Computed values

formula, symmetry, system, method, remark, result, expt.
LiNbPtZn intermetallic, F-43m, -, PET-OMat-S (machine-learned potential), -, vL (polycrystal) 4.771 km/s; vt (polycrystal) 2.526 km/s; Debye characteristic temperature from elastic data 341.8 K, -
Ba2ScBiO6, Fm-3m, -, r²SCAN+rVV10, -, electron effective mass m* 0.54 mₑ, -
Ta3Cr intermetallic, P4/mmm, (100)-plane biaxial strain: -1%, r²SCAN, without LO-TO splitting, ω_max(Γ) 262 1/cm, -
LaAuZn2Ge, Imm2, -, PBEsol+SOC, -, density of states within about 0.2 eV of the Fermi energy 0.355 states/eV per atom, -
ordered Rb0.5Cs0.5IS3, Pm, -, r²SCAN, doubtful, hole conductivity effective mass (directional harmonic mean) 1.115 mₑ, -
Cd3Zn3Se5Te, P3m1, -, PET-MAD-S 1.6 (machine-learned potential), -, volume per atom 26.7 Å^3/atom, -
LiAg3Sr4As4 (lithium silver strontium arsenide), I-42m, -, SOGGA, -, Hill shear modulus 31.96 GPa; Hill Young's modulus EH 79.89 GPa; highest Gamma-point phonon wavenumber of the calculated cell 351.3 1/cm; energy relative to the composition-weighted average of LiSrAs and AgSrAs in their P4/nmm forms -6.927 meV per atom; Poisson's ratio (Voigt–Reuss–Hill average) 0.250; vL (polycrystal) 4.052 km/s, -
Cd2Mg3ZnS6 (cadmium magnesium zinc sulfide), P1, -, PBEsol, -, static εr 7.9, -
ordered Ga0.5Al0.5N, R-3m, at p = 6 GPa, HSE06, -, calculated min. direct gap 4.498 eV, -
ScV3O4Cl4, Fmm2, -, HSE06+D3(BJ), doubtful: it includes the strain energy of another functional's geometry, energy relative to the composition-weighted average of ScOCl and VOCl in their Pmmn forms 6.179 meV per atom, -
VSiGe, P3212, -, HSE06, -, volume per atom 13.3 Å^3/atom, -
ZrNbC2 (zirconium niobium carbide), R3m, -, PBEsol+SOC, -, calculated E_gap 0.00 eV, -
hexagonal close-packed Li, -, -, r²SCAN, -, volume per atom 20.4 Å^3/atom, "volume = 21.34 Å³/atom (78 K, diffraction)"
B2 CoFe, Pm-3m, -2.4% biaxial strain in the (110) plane, rev-vdW-DF2, -, density of states within about 0.2 eV of the Fermi energy 0.882 states/eV per atom; mean carrier speed at the Fermi energy 3.348 10⁵ m/s; spin polarization around the Fermi energy -65.07 %; highest spin moment of any atom 2.663 μ_B; energy relative to the unstrained structure 17.62 meV per atom; mean in-plane stress σ∥ (positive = tensile) -10.77 GPa, "unstrained CoFe (Pm-3m): ordered moment = 2.8 μB (for Fe, ordered alloy, approximate, neutron diffraction and magnetization)"
BaNi3 intermetallic, R-3m, -1% uniaxial deformation along [0001], HSE06, -, softest optical mode frequency at q = 0 (negative if unstable) -166.5 1/cm, -
CdZnS2, P3m1, -, MACE-MPA-0 (machine-learned potential), -, volume per atom 23.1 Å^3/atom, -
ordered RbAl0.25Ga0.75Si0.5Ge0.5, Imm2, +0.8% uniaxial deformation along [001], r²SCAN50, "doubtful: the k-mesh, or the interpolation on it, may be too coarse", calculated E_gap 2.25 eV, -
NbSiAs, P4/nmm, -, PBEsol, -, density of states within about 0.2 eV of the Fermi energy 0.197 states/eV per atom, -
ordered PbSnSeTe0.5S0.5, Cm, -, LDA, doubtful: it includes the strain energy of another functional's geometry, E_f -0.42 eV atom⁻¹, -
Ti2Rh intermetallic, I4/mmm, -, AM05, -, softest optical mode frequency at q = 0 (negative if unstable) 179.0 1/cm, -
Rh3MgIn2 intermetallic, P-3m1, -, MS1, -, volume per atom 15.8 Å^3/atom, -
CsCl-type CoSi, Pm-3m, -, HSE06, -, net spin moment 0.47 Bohr magnetons per atom, -
ordered Mg0.25Zn0.75S0.75Se0.25, Amm2, "ε_biax = -3% in the (001) plane, all other strains zero", PBEsol0, -, calculated E_gap 3.91 eV, -
TiMo2Si2C5, R3m, (0001)-plane biaxial strain: +2%, PBEsol, -, softest optical mode frequency at q = 0 (negative if unstable) 63.62 1/cm, -